First-principles data

With PET-OMat-S (machine-learned potential), we obtain for LaFeZn2 (P4/mmm) (remark: not the ground state) a bulk modulus B0 of 64 GPa.

With SevenNet-0 (machine-learned potential), we obtain for magnesium ferrite (MgFe₂O₄) (No. 141) ((100) in-plane biaxial strain of +2.4%, no out-of-plane cell relaxation) (remark: doubtful) a strain-induced change in total energy of 13.60 meV/atom and an average in-plane stress (tensile positive) of 8.068 GPa.

Calculations on BaFe2S3 (Cmcm) with PBEsol yield a V/N of 18.9 Å^3/atom.

With LDA, we obtain for Hf₂S₂SeTe (No. 156) a V/N of 22.6 Å^3/atom.

With PBEsol, we obtain for manganese(IV) oxide (MnO₂) (No. 136) (in the PtO₂ lattice) a total DOS at the Fermi energy of 0.487 states/eV per atom, a spin polarization near the Fermi level of 98.40 % and a maximum local spin moment of 2.666 μB. In experiments on unstrained MnO2 (P42/mnm), the ordered moment is 2.34 μB (for Mn).

With optB88-vdW, we obtain for hexagonal GST225 (+2% strain applied along the [11-20] axis) an effective mass of electrons of 0.12 m_0.

Calculations on ordered In₀.₅Al₀.₅Sb (No. 160) (at 1.5 GPa) with PBE yield a lattice parameter a of 4.496 angstrom, a c of 22.04 angstrom, a crystal density of 4.975 g/cm^3, a ⟨dNN⟩ of 2.711 angstrom, a distance from aluminum to the closest atom in its first coordination shell of 2.665 angstrom and a longest Al bond length in the first coordination shell of 2.719 angstrom.

Calculations on the hafnium titanium oxide Hf₂TiO₆ (No. 139) with GW (G0W0 from PBE) yield a calculated minimum direct energy gap of 3.047 eV.

Calculations on L12 MnNi3 (Pm-3m) (-2.25% biaxial strain in the (001) plane) with MEAM (force field) yield a V/N of 11.1 Å^3/atom. Experiment gives unstrained MnNi3 (Pm-3m) a volume of 11.60 Å³/atom (diffraction).

With rigid-ion Morse (force field), we obtain for ordered Sn₀.₇₅Si₀.₂₅O₂ (No. 71) (Imm2 atomic arrangement) a V/N of 11.1 Å^3/atom.

Calculations on Ta₃Al₅ intermetallic (No. 123) with PET-OMAD-S (machine-learned potential) yield a bulk modulus B0 of 139 GPa.

With LDA, we obtain for the copper tantalum niobium sulfide Cu₂TaNbS₆ (No. 26) (remark: doubtful: it includes the strain energy of another functional's geometry) a formation enthalpy of -0.86 eV per atom.